DFT results

According to r2SCAN+D3(BJ), Sn3TiS6Te2 (space group No. 156) (-1.5% uniaxial strain along [11-20]) (remark: without LO-TO splitting) has a highest optical phonon frequency at Γ of 356 1/cm. At the HSE06 level, strontium iridium silicide (SrIrSi) (space group No. 129) (remark: without LO-TO splitting) shows a highest optical phonon frequency at Γ of 393 1/cm. At the PBEsol level, barium gold oxide (BaAuO2) (space group No. 194) (+2.25% shear strain between [0001] and [11-20]) (remark: without LO-TO splitting) shows a highest optical phonon frequency at Γ of 692 1/cm. At the r2SCAN level, Cd3Be2S3Se2 (space group No. 160) (remark: without LO-TO splitting) shows a highest optical phonon frequency at Γ of 614 1/cm. At the PBEsol level, B19 TiPt (space group Pmma) (+1.5% uniaxial strain along [001]) (remark: without LO-TO splitting) shows a highest optical phonon frequency at Γ of 259 1/cm. According to LDA, Ta2MoAu (space group Fm-3m) (remark: without LO-TO splitting) has a highest optical phonon frequency at Γ of 200 1/cm. At the PBEsol level, the Ti-Ru-Rh-Al compound TiRuRhAl (space group No. 99) (remark: without LO-TO splitting) shows a highest optical phonon frequency at Γ of 400 1/cm. At the PET-MAD-S 1.6 (machine-learned potential) level, SnPb3S3Se (space group No. 160) (remark: without LO-TO splitting) shows a highest optical phonon frequency at Γ of 238 1/cm. At the r2SCAN level, Zn2NiCoZr2Sc2 (space group No. 107) (at 2 GPa) (remark: without LO-TO splitting) shows a highest optical phonon frequency at Γ of 263 1/cm. At the SevenNet-l3i5 (machine-learned potential) level, the Nb-Cr compound Nb6Cr (space group No. 12) (+1% uniaxial strain along [100]) (remark: without LO-TO splitting) shows a highest optical phonon frequency at Γ of 232 1/cm. At the r2SCAN level, tungsten aluminum oxide (WAlO4) (space group No. 12) (remark: without LO-TO splitting) shows a highest optical phonon frequency at Γ of 895 1/cm. According to MACE-MPA-0 (machine-learned potential), BaPO3 (space group No. 12) (remark: without LO-TO splitting) has a highest optical phonon frequency at Γ of 870 1/cm. At the PBEsol level, Mg2NbPd3 (space group P4/mmm) (remark: without LO-TO splitting) shows a highest optical phonon frequency at Γ of 293 1/cm. According to PET-OMat-S (machine-learned potential), Cd2Zn2S3Se (space group P3m1) (remark: without LO-TO splitting) has a highest optical phonon frequency at Γ of 317 1/cm. At the r2SCAN level, Sc2CS (space group No. 160) (remark: without LO-TO splitting) shows a highest optical phonon frequency at Γ of 548 1/cm. In the lab, P (orthorhombic A17 black phosphorus, Cmce) shows a highest zone-centre phonon of 467 cm⁻¹ (Raman). At the rVV10 level, white elemental phosphorus (space group No. 2) (remark: without LO-TO splitting) shows a highest optical phonon frequency at Γ of 581 1/cm. At the rev-vdW-DF2 level, tantalum(IV) selenide (space group No. 166) (+3.38% shear strain between [1-100] and [11-20]) (remark: without LO-TO splitting) shows a highest optical phonon frequency at Γ of 260 1/cm. At the PBEsol level, Ba4N2HI (space group No. 166) (on the lattice of Ba4N2HBr) (remark: without LO-TO splitting) shows a highest optical phonon frequency at Γ of 760 1/cm. According to r2SCAN, sodium gallium arsenide (NaGaAs) (space group No. 12) (-3% biaxial strain in the (001) plane, other dimensions held) (remark: without LO-TO splitting) has a highest optical phonon frequency at Γ of 284 1/cm. At the PBEsol level, SnAu2SSe2 (space group No. 36) (remark: without LO-TO splitting) shows a highest optical phonon frequency at Γ of 331 1/cm. At the SevenNet-0 (machine-learned potential) level, the Nb-Ta compound NbTa4 (space group No. 139) (remark: without LO-TO splitting) shows a highest optical phonon frequency at Γ of 136 1/cm. According to r2SCAN, titanium vanadium cobalt antimonide (TiVCo2Sb2) (space group No. 115) (remark: without LO-TO splitting) has a highest optical phonon frequency at Γ of 272 1/cm. In experiments on BaO (Fm-3m), the highest zone-centre phonon is 146 cm⁻¹ (infrared TO mode). At the MACE-MPA-0 (machine-learned potential) level, NiAs-type BaO (space group P63/mmc) (remark: without LO-TO splitting) shows a highest optical phonon frequency at Γ of 372 1/cm. According to r2SCAN+D3(BJ), Pt2TiS3Se3 (space group No. 8) (on the lattice of HfPt2S3Se3) (remark: without LO-TO splitting) has a highest optical phonon frequency at Γ of 384 1/cm.